Calculated properties

According to GGA-PBE, a (110) film of NiFe (about 10 Å thick) has a magnetic moment of 1.67 Bohr magnetons per atom.
At the DFT-LDA level, GeCrTe3 (R-3) shows a magnetic moment of 0.60 Bohr magnetons per atom. Experimentally, GeCrTe3 (R-3) has a net moment of 0.6 μB/atom (roughly, at 2 K, by SQUID magnetometry, on a single crystal).
According to GGA-PBEsol, a (11-20) slab of manganese telluride MnTe (P63/mmc, no. 194) (d_slab = 4.1 Å) (remark: not the ground state) has a magnetic moment of 2.12 Bohr magnetons per atom.
According to HSE03, a (010) slab of niobium tungsten vanadium oxide Nb2WVO8 (Cmm2, no. 35) (d_slab = 3.4 Å) (remark: not the ground state) has a magnetic moment of 0.12 Bohr magnetons per atom.
According to DFT-LDA, a sheet of MnNiSe2 (R3m) (1 layer) has a magnetic moment of 0.82 Bohr magnetons per atom.
At the GGA-PBE level, Li6VBr8 (Fm-3m) shows a magnetic moment of 0.20 Bohr magnetons per atom.
According to LDA+U, MnZrO3 (R3c) (remark: not the ground state) has a magnetic moment of 1.00 Bohr magnetons per atom.
According to GGA-PBEsol, a (100) slab of Fe-Co compound FeCo4 (C2/m, no. 12) (d_slab = 3.6 Å) has a magnetic moment of 1.94 Bohr magnetons per atom.
At the PBE+D3(BJ) level, an isolated sheet of vanadium tin sulfide VSn2S6 (C2/m, no. 12) (2 ML) shows a magnetic moment of 0.11 Bohr magnetons per atom.
At the GGA-PBEsol level, FePtPd (P1) shows a magnetic moment of 1.26 Bohr magnetons per atom.
At the r²SCAN+rVV10 level, a sheet of 1T-CrTe2 (P-3m1) (4 layers) shows a magnetic moment of 0.85 Bohr magnetons per atom.
According to r²SCAN, AgCrTe2 (R3m) has a magnetic moment of 0.75 Bohr magnetons per atom.
At the GGA-PBE level, the tungsten vanadium oxide WVO4 (Cmmm, no. 65) shows a magnetic moment of 0.35 Bohr magnetons per atom.
According to GGA-PBEsol, the manganese phosphide Mn2P (P-62m, no. 189) has a magnetic moment of 1.13 Bohr magnetons per atom.
At the GGA-PBEsol level, a (111)-oriented slab of Au (≈7 Å thick, Au → Ni substitution at the outermost Au sites) shows a magnetic moment of 0.45 Bohr magnetons per atom.
According to optB88-vdW, the (100) surface of FeCoNi (Imm2) (6.0 Å film) has a magnetic moment of 1.63 Bohr magnetons per atom.
At the GGA-PBE level, a (0001)-oriented slab of Ni (≈8 Å thick, Ni → Pd substitution at the outermost Ni sites) shows a magnetic moment of 0.44 Bohr magnetons per atom.
According to GGA-PBEsol, a (110) slab of Fe-Pt-Ni compound FePtNi2 (Pmmm, no. 47) (d_slab = 8.4 Å) has a magnetic moment of 1.14 Bohr magnetons per atom.
According to RPBE, a (100) slab of manganese vanadium oxide MnVO4 (Cmmm, no. 65) (d_slab = 9.4 Å) has a magnetic moment of 0.67 Bohr magnetons per atom.
According to GGA-PBE, zircon-type ErVO4 has a magnetic moment of 0.50 Bohr magnetons per atom.
According to GGA-PBE, the D019 Fe3Ge (0001) surface (P63/mmc, no. 194) (d_slab = 4.2 Å) has a magnetic moment of 1.69 Bohr magnetons per atom.
According to AM05, V4Co3Ni5Sn4 (P-43m) has a magnetic moment of 0.00 Bohr magnetons per atom.
According to GGA-PBEsol, a (11-20) slab of potassium gadolinium oxide KGdO2 (R-3m, no. 166) (d_slab = 3.5 Å) has a magnetic moment of 1.75 Bohr magnetons per atom.
At the GGA-PBEsol level, the (0001) surface of Fe2O3 (R-3c) (4.4 Å film) (remark: doubtful) shows a magnetic moment of 0.27 Bohr magnetons per atom.
According to r²SCAN, the (110) surface of Heusler Co2MnSi (Fm-3m) (7.9 Å film) has a magnetic moment of 1.30 Bohr magnetons per atom.
According to GGA-PBEsol, a (001)-oriented slab of magnesium sulfide MgS (≈10 Å thick, Mg → Mn substitution at the outermost Mg sites) has a magnetic moment of 1.22 Bohr magnetons per atom.
According to WC, an isolated sheet of tantalum vanadium niobium sulfide TaVNb2S8 has a magnetic moment of 0.12 Bohr magnetons per atom.
According to GGA-PBE, the ordered MnGa0.5Al0.5 (110) surface (Pmmm, no. 47) (d_slab = 8.7 Å) has a magnetic moment of 1.33 Bohr magnetons per atom.
At the DFT-LDA level, the (10-10) surface of CoCu (P-3m1) (8.6 Å film) shows a magnetic moment of 0.79 Bohr magnetons per atom.
At the DFT-LDA level, a (111)-oriented slab of Fe-Ga compound Fe3Ga (≈8 Å thick, Fe → Pt substitution at the outermost Fe sites) shows a magnetic moment of 1.02 Bohr magnetons per atom.
According to r²SCAN, a (101)-oriented slab of calcium cobalt arsenide CaCo2As2 (with a thickness of about 11 Å, orientation given in the ordered crystal's own axes) has a magnetic moment of 0.27 Bohr magnetons per atom.
According to DFT-LDA, RuCoGeSi (P21, no. 4) has a magnetic moment of 0.00 Bohr magnetons per atom.